Calculated properties

r2SCAN gives ScCoPdIn intermetallic in F-43m a density of states within about 0.2 eV of the Fermi level of 0.344 states/eV per atom, a mean Fermi velocity of 5.733 10⁵ m/s, a spin polarisation near the Fermi level of 29.52 % and a largest spin moment on one atom of 1.566 μB.
MS-PBEl predicts that Mo$_2$RhCu intermetallic in Pmmm (with the lattice vectors of Mo$_2$RhPt) has a calculated band gap of 0.00 eV.
r²SCAN+rVV10 predicts that MgZn4Se3Te2 in R3m has a calculated band gap of 1.12 eV.
PBEsol gives CuVN$_2$ (copper vanadium nitride) in R-3m a lowest optical phonon at the zone centre (negative if imaginary) of -281.6 cm⁻¹.
r2SCAN gives AsBa$_4$O$_{14}$Sb$_3$ in C2/m a mean distance from Sb to its 6 nearest neighbours of 2.016 Å and a mean distance from As to its 6 nearest neighbours of 1.899 Å.
PET-OMat-S (machine-learned potential) gives Ca2RhPt3 in R-3m a volume of 18.7 Å³/atom.
HSE06 gives BaRh$_2$Sn intermetallic in R-3m (+0.75% axial strain in the [0001] direction) a calculated band gap of 0.00 eV.
PBEsol gives Mg$_2$PbZnSe$_4$ (magnesium lead zinc selenide) in I-42m (with the lattice vectors of Mg$_2$HgZnSe$_4$) a lowest optical phonon at the zone centre (negative if imaginary) of 16.57 cm⁻¹.
r2SCAN gives ScBiO$_3$ (scandium bismuth oxide) in Cc ((001)-plane biaxial strain: +1.5%) a volume of 14.1 Å³/atom. In the lab, unstrained ScBiO3 (C2) shows a volume of 13.73 Å³/atom (diffraction).
r2SCAN predicts that Y2Sc3N5 in R3m (remark: doubtful) has a mean electron effective mass of 0.92 m_e.
LDA gives O$_2$SSc$_2$ in P-3m1 a hole mass (harmonic mean over directions) of 0.682 m_e.
PET-OMat-S (machine-learned potential) predicts that BiIn$_6$P$_3$Sb$_2$ in P3m1 has a volume of 31.9 Å³/atom.
r2SCAN predicts that Cu$_2$NiP$_4$PtSr$_4$ in Imm2 ((001)-plane biaxial strain: -1%) (remark: without LO-TO splitting) has a highest zone-center phonon frequency of 328 cm-1.
vdW-DF-cx predicts that HfMo2PtS8 in C2/m has a density of states within about 0.4 eV of the Fermi level of 0.506 states/eV per atom.
HSE06 gives Ra$_3$BaO$_4$ (radium barium oxide) in Cmmm a calculated smallest direct gap of 3.125 eV.
PBEsol gives CsF$_{10}$Rb$_3$Sb$_2$ in Amm2 a highest zone-centre vibration of the computed cell of 527.7 cm⁻¹ and an energy of mixing from Rb2SbF5 and Cs2SbF5 in the Cmcm structure of 4.317 meV/atom.
rigid-ion Morse (force field) predicts that BaAl$_2$O$_4$ (barium aluminum oxide) in P6$_3$22 (remark: without LO-TO splitting) has a highest zone-center phonon frequency of 909 cm-1.
HSE06 gives TiHf$_3$ intermetallic in P4/mmm a calculated band gap of 0.00 eV.
PBEsol gives TaNi$_2$Cu intermetallic in I-4m2 a density of states within about 0.2 eV of the Fermi level of 0.950 states/eV per atom, a mean Fermi velocity of 1.963 10⁵ m/s, a shear modulus (Hill average) of 61.76 GPa, a Young's modulus (Hill average) of 169.8 GPa, an elastic constant C11 of 274.6 GPa and an elastic constant C12 of 225.6 GPa.
PBEsol gives Ca3PtO4 in I4/mmm an elastic constant C33 of 171.0 GPa, an elastic constant C44 of 0.46 GPa and a Poisson's ratio (Hill average) of 0.363.
BLYP gives MoNi$_2$Ga intermetallic in P4/mmm (remark: doubtful) a mean Fermi velocity of 3.213 10⁵ m/s.
HSE06 gives BaAuZn$_3$ intermetallic in I4mm (remark: doubtful: it relaxed to a cell whose proportions differ from the given one's by over 8%) a density of states within about 0.2 eV of the Fermi level of 0.476 states/eV per atom.
PBEsol predicts that Zr$_4$CoNi intermetallic in I422 has a density of states within about 0.4 eV of the Fermi level of 1.171 states/eV per atom.
PET-OMAD-S (machine-learned potential) gives Mg4SSe2Te in P-4m2 a volume of 26.8 Å³/atom.